Simulation summary

As1 Cd1 P1 in I2$_1$2$_1$2$_1$ was studied in r²SCANh, where its cell volume per atom equals 23.7 Å³/atom.
perovskite InCrO$_3$ was studied in r²SCAN+rVV10, where its cell volume per atom equals 10.4 Å³/atom.
H2 I2 U1 in P$\bar{3}$m1 was studied in r²SCAN+rVV10, where its cell volume per atom equals 21.1 Å³/atom.
Within r²SCAN+D4, Al1 Cu1 P2 S6 in R3 is found to have a cell volume per atom of 19.9 Å³/atom.
zirconium gallium nitride (Zr$_2$GaN) in P6$_3$/mmc was studied in r²SCAN, where its cell volume per atom equals 16.1 Å³/atom.
Within r²SCAN+U, Ni2P2O7 in C2/m is found to have a cell volume per atom of 10.5 Å³/atom. In experiments on Ni2P2O7 (P21/c), the volume is 10.68 Å³/atom (diffraction).
zirconium nitride (Zr$_6$N) in P$\bar{3}$1m was studied in r²SCAN+rVV10, where its cell volume per atom equals 20.5 Å³/atom.
rubidium cadmium oxide (Rb$_2$Cd$_2$O$_3$) in P2$_1$/c was studied in r²SCAN, where its cell volume per atom equals 19.4 Å³/atom.
intermetallic W$_{23}$OsRh$_{48}$ in Pm was studied in r²SCAN, where its cell volume per atom equals 14.3 Å³/atom.
AlTi4N3 in P63/mmc was studied in r²SCAN, where its cell volume per atom equals 11.2 Å³/atom. Measurements on AlTi4N3 (P63/mmc) find a volume of 11.33 Å³/atom (diffraction).
Ge1 Si3 Ti4 in P2$_1$/m was studied in GGA-PBEsol, where its cell volume per atom equals 14.8 Å³/atom.
ilmenite CdTiO$_3$ was studied in r²SCAN, where its cell volume per atom equals 11.8 Å³/atom. In experiments on it, the volume is 11.85 Å³/atom (diffraction).
B1 La1 N2 in P$\bar{1}$ was studied in r²SCAN, where its cell volume per atom equals 12.8 Å³/atom. Measurements on it find a volume of 12.64 Å³/atom (diffraction).
Within r²SCAN+rVV10, magnesium mercury cadmium selenide (Mg$_2$HgCdSe$_4$) in I$\bar{4}$2m is found to have a cell volume per atom of 27.3 Å³/atom.
rock-salt ZrC in Fm-3m (no spin) was studied in r²SCAN, where its cell volume per atom equals 13.1 Å³/atom. In experiments on ZrC (Fm-3m), the volume is 12.98 Å³/atom (298 K, diffraction).
TiRhCu2 in I4/mmm was studied in r²SCAN, where its cell volume per atom equals 13.0 Å³/atom.